Simulation summary

HSE06 predicts that Na4CdAs2 [R-3m] (biaxially strained by +1.2% in the (0001) plane) has a calculated E_g of 1.02 eV. PBEsol gives SrHOCl [P63mc] (+2.25% (11-20) biaxial strain, out-of-plane dimension fixed) (remark: doubtful) a direction-averaged hole mass m_h (harmonic mean) of 1.983 m_0. r2SCAN gives PbGe9 [I-4m2] an electronic density of states near the Fermi level (within about 0.2 eV) of 0.041 states/eV per atom. HSE06+BSE predicts that Ba3Sc4O9 [R-3] (biaxially strained by -1% in the (0001) plane) (remark: doubtful: the cell's symmetry or starting geometry may have kept it from a lower structure) has a binding energy of the lowest zero-momentum exciton of 0.572 eV. r²SCAN+SOC predicts that Mg3Cd4Se7 [R3m] (remark: doubtful: it includes the strain energy of another functional's geometry) has a ΔE_f of -1.06 eV/atom. PBEsol gives RuCo4Cu4 [I4/mmm] an electronic density of states near the Fermi level (within about 0.2 eV) of 0.988 states/eV per atom, a near-E_F spin polarization of -52.61 % and a largest single-site spin moment (m_max) of 1.643 μB. r2SCAN predicts that CrRu2Ir6 [C2/m] (biaxially strained by -0.8% in the (001) plane) has a calculated E_g of 0.00 eV. PET-OMat-S (machine-learned potential) gives FeMnSe3 [P21/m] a ΔE_f of -0.35 eV/atom. PBEsol gives CuAl2-type FeGe2 ([110]–[001] shear strain: +4.5%) a magnetic moment of 0.36 Bohr magnetons per atom. SevenNet-0+D3(BJ) (machine-learned potential) predicts that Ac2SiBr2 [P-3m1] has a lowest zone-center optical phonon frequency (negative if imaginary) of 51.34 cm⁻¹. r2SCAN predicts that ordered In0.5Al0.5Ag3 [P4/mmm] has a cell volume per atom of 17.5 Å^3/atom. PBEsol predicts that FeCu2Zn [P4/mmm] (remark: doubtful) has a ΔE_f of 0.04 eV/atom. r2SCAN predicts that Ag2SnGeSi2P6 [P1] (P1-type order, 43% pairs of dissimilar atoms) has a ΔE_f of -0.08 eV/atom. SCAN+rVV10 gives Ba3MoO6 [C2/m] a direction-averaged hole mass m_h (harmonic mean) of 1.849 m_0. r2SCAN gives AuCu3 [P4/nmm] a cell volume per atom of 13.0 Å^3/atom. Measurements on AuCu3 (Pm-3m) find a volume of 13.08 Å³/atom (diffraction). HSE06 predicts that W3Hf2Ta3C8 [P2/m] has a calculated E_g of 0.00 eV.